ordered Na0.75Li0.25S in P3m1
functional: r2SCAN0
calculated E_gap: 3.31 eV

HfTi2V2N5 in R3m, +1.6% biaxial strain in the (0001) plane
functional: rev-vdW-DF2
calculated E_gap: 0.00 eV

ordered RuGe0.5Si0.5 in P21, uniaxial ε_[100] = +4.5%, ε⊥ = 0
functional: DFT-PBEsol
calculated E_gap: 0.00 eV
measured: unstrained RuGe0.5Si0.5 (alloy, P213): band gap 0.2 eV (electrical transport)

ordered In0.25Ga0.75Se in P3m1, uniaxially strained by +2.4% along [11-20]
functional: HSE06+D3(BJ)
calculated E_gap: 1.16 eV

KNaZn2F6 in Fm-3m
functional: HSE03
calculated E_gap: 5.52 eV

zinc-blende SiGe in F-43m
functional: HSE06@PBE
calculated E_gap: 1.09 eV
measured: Si0.5Ge0.5 (alloy, amorphous): optical gap 1.43 eV (film, hydrogenated a-Si,Ge:H, about 50 at.% Ge, magnetron sputtered, Tauc plot)

Pb2BiTaO6 in Pmm2
functional: PBE0@PBE
calculated E_gap: 2.99 eV

Hf2ZrTiO8 in C222, +1.6% uniaxial strain along [001]
functional: DFT (r2SCAN)
calculated E_gap: 3.41 eV

cubic GaSb, under an applied pressure of 4 GPa
functional: DFT-PBE
calculated E_gap: 0.25 eV
measured: GaSb (F-43m) at ambient pressure: band gap 0.73 eV (298 K)

rutile GeO2 in P42/mnm, +2.25% biaxial strain in (110), no Poisson relaxation
functional: HSE06@PBE
calculated E_gap: 2.30 eV
measured: unstrained GeO2 (rutile, P42/mnm): band gap 4.68 eV

PbHfO3 in Pm-3m, cell parameters taken from PbTiO3
functional: DFT (LDA)
calculated E_gap: 2.41 eV
measured: unstrained PbHfO3 (perovskite, Pbam): band gap 3.4 eV (optical measurement)

Co4MgGe in P-6m2, at 15 GPa
functional: DFT (LDA)
calculated E_gap: 0.00 eV

monoclinic ZrO2 in P21/c
functional: DFT (LDA)
calculated E_gap: 3.46 eV
measured: band gap 5.83 eV (monoclinic, direct)

Na3TlF6 in Fm-3m
functional: hybrid DFT (HSE06)
calculated E_gap: 5.41 eV

ordered Sc0.25Ga0.25Al0.5N in P3m1, -1% (0001) biaxial strain
functional: DFT-PBEsol
calculated E_gap: 2.79 eV

ordered Sc0.5Al0.5N in R-3m
functional: vdW-DF-cx
calculated E_gap: 0.78 eV

CuPt-ordered Ga0.5Al0.5As
functional: GW (G₀W₀@PBE)
calculated E_gap: 1.72 eV

Cd4S3Se in P3m1, at 4 GPa
functional: HSE06@PBE
calculated E_gap: 1.72 eV

ordered CuIn0.5Ga0.5O2 in P-3m1, uniaxial ε_[1-100] = +2.4%, ε⊥ = 0
functional: DFT-PBEsol
calculated E_gap: 0.39 eV

Ta2Nb2CN3 in Cm
functional: DFT-PBEsol
calculated E_gap: 0.00 eV

ordered CdSe0.75S0.25 in P-43m, +0.5% (001) biaxial strain
functional: HSE06@PBE
calculated E_gap: 1.36 eV

Ga3Sc2AlPN5 in P3
functional: DFT-PBEsol
calculated E_gap: 2.28 eV

La2O2Se in P-3m1
functional: HSE06@PBE
calculated E_gap: 3.50 eV

Mg3Zn3S5Se in P3m1
functional: HSE06@PBE
calculated E_gap: 2.90 eV

GeSi3C in Cm, +1% (001) biaxial strain
functional: DFT-PBEsol
calculated E_gap: 0.00 eV

vacancy-ordered double perovskite Cs2TeI6, uniaxially strained by +2% along [111]
functional: PBE0@PBE
calculated E_gap: 2.46 eV
measured: unstrained Cs2TeI6 (Fm-3m): optical gap 1.52 eV (optical)

LaSb3O8 in Cm
functional: HSE06@PBE
calculated E_gap: 2.59 eV

Sc2YAlN4 in C2/m
functional: DFT (LDA)
remark: doubtful: the gap is so narrow that the bands may be crossed or inverted
calculated E_gap: 0.14 eV

ordered Si0.5Ge0.125Sn0.375 in P2, -2% (001) biaxial strain
functional: r2SCAN+rVV10
calculated E_gap: 0.00 eV

Sc2Ge2S5 in P-3m1
functional: optB88-vdW
calculated E_gap: 1.14 eV

Fe3CoS2Se2 in Pm, uniaxial ε_[100] = -3%, ε⊥ = 0
functional: DFT-PBEsol
calculated E_gap: 0.00 eV

ordered Hf0.5Zr0.5Se2 in P21/m
functional: HSE06@PBE
calculated E_gap: 1.48 eV